chalcopyrite LiInSe2 in I-42d; r²SCAN; volume: 26.3 A^3/atom
monoclinic In₃AlSc₂N₆ in P2/m; GGA-PBEsol; volume: 11.4 A^3/atom
Si (silicon); WC; volume: 20.3 A^3/atom; vs measured: volume = 20.02 Å³/atom (300 K, diffraction)
triclinic VInLi₃NaO₆ in P1; GGA-PBEsol; volume: 12.2 A^3/atom
Ni2TiSnO6 in R3; GGA-PBEsol; volume: 10.4 A^3/atom
orthorhombic Hf₂ZrSiO₈ in Pmmm; PW91; volume: 11.7 A^3/atom
rhombohedral ScNaNCl in R3m; GGA-PBEsol; volume: 15.7 A^3/atom
tetragonal ScTh in P4/mmm; DFT-LDA; volume: 26.3 A^3/atom
cubic ordered HgTe₀.₇₅Se₀.₂₅ in P-43m; Stillinger-Weber (force field); volume: 32.2 A^3/atom
rhombohedral NbSrO₃ in R-3m; r²SCAN+rVV10; volume: 13.1 A^3/atom; vs measured: NbSrO3 (Pnma): volume = 13.07 Å³/atom (diffraction)
orthorhombic ordered In₀.₈Ga₀.₂Sb₀.₂As₀.₈ in Imm2; PET-OMat-S (machine-learned potential); volume: 29.7 A^3/atom
cubic ordered Fe₂Al₀.₅Ga₀.₅O₄ in F-43m; GGA-PBEsol; volume: 10.2 A^3/atom
hexagonal ZnTe (zinc telluride) in P6₃mc; SevenNet-l3i5+D3(BJ) (machine-learned potential); volume: 28.3 A^3/atom; vs measured: ZnTe (F-43m): volume = 28.08 Å³/atom (diffraction)
monoclinic ordered ZrSSe₀.₅Te₀.₅ in Pm; PBE+D3(BJ); volume: 24.4 A^3/atom
LiY3S3Te2 in P-62m; MACE-MPA-0 (machine-learned potential); volume: 39.2 A^3/atom
cubic Fe (iron) in Fm-3m; GGA-PBEsol (remark: doubtful); volume: 9.8 A^3/atom; vs measured: Fe (Im-3m): volume = 11.76 Å³/atom (298 K, diffraction)
orthorhombic ZnCdGeO₄ in Pmma; GGA-PBEsol; volume: 11.8 A^3/atom
orthorhombic Sn₃PbO₈ in Cmmm; SevenNet-0+D3(BJ) (machine-learned potential); volume: 12.9 A^3/atom
monoclinic ordered Hf₀.₅Zr₀.₅Si₀.₅Ge₀.₅O₄ in Pm; GGA-PBE; volume: 11.6 A^3/atom
rhombohedral GeBiSbTe₄ in R3m; optB88-vdW; volume: 34.0 A^3/atom
monoclinic WNbSe₄ in Cm; PBE+D3(BJ); volume: 20.2 A^3/atom
monoclinic LuYSi₂O₇ in C2; MACE-MPA-0 (machine-learned potential); volume: 13.1 A^3/atom
zincblende Si₀.₅Ge₀.₅ in F-43m; PET-OMat-S (machine-learned potential); volume: 22.0 A^3/atom
orthorhombic HfSiO₄ (hafnium silicate) in Cmmm; SevenNet-l3i5 (machine-learned potential); volume: 10.3 A^3/atom; vs measured: HfSiO4 (I41/amd): volume = 10.73 Å³/atom (diffraction)